Calculations on the (11-20) surface of TiMoN2 in P-6m2 (4.3 Å film) with r²SCAN+rVV10 yield a calculated energy band gap of 0.00 eV.

With PBEsol, we obtain for molybdenum(IV) oxide(001) in Fd3̄m (6.1 Å film) a calculated energy band gap of 0.00 eV.

Calculations on a thin film exposing the (100) face of iridium monosilicide (about 8 Å thick, with Al for the outermost Si) with optB86b-vdW yield a calculated energy band gap of 0.00 eV.

Calculations on Ga6TeSe5 in Cm with r²SCAN+D3(BJ) yield a calculated energy band gap of 1.27 eV.

With TPSS, we obtain for NaPSn(112̄0) in P6₃mc (5.9 Å film) a calculated energy band gap of 1.07 eV. Experimentally, bulk NaPSn (P63mc) has an optical gap of 0.95 eV (from a Tauc plot for an indirect gap, at an unstated temperature, by diffuse reflectance).

With PBEsol, we obtain for SiC3 in P-4m2 a calculated energy band gap of 1.20 eV.

Calculations on CdMgTe2 in P3m1 with LDA yield a calculated energy band gap of 1.15 eV.

Calculations on monoclinic AlNbO4 in C2/m with PBE yield a calculated energy band gap of 3.59 eV.

With r²SCAN+rVV10, we obtain for Hf₂S₂Se₄Ta in Cm a calculated energy band gap of 0.00 eV.

Calculations on ordered In₀.₅Ga₀.₅Se₀.₅Te₀.₅ in R3m with HSE06@PBE yield a calculated energy band gap of 0.86 eV.

Calculations on AgLi₄Na₃S₄ in P4̄3m with HSE06 yield a calculated energy band gap of 3.33 eV.

With PBE+D3(BJ), we obtain for ordered Zr₀.₅Ti₀.₅NCl in P2/m a calculated energy band gap of 1.06 eV.

With HSEsol, we obtain for a thin film exposing the (100) face of tantalum monoarsenide (about 9 Å thick, with Ge for the outermost As) a calculated energy band gap of 0.00 eV.

With LDA, we obtain for B20 RhSn a calculated energy band gap of 0.00 eV.

Calculations on Br₃PSc₂ in P4/mmm with LDA yield a calculated energy band gap of 0.00 eV.

With HSE03, we obtain for ordered Sn₀.₅Ge₀.₅Te in Cm a calculated energy band gap of 0.37 eV.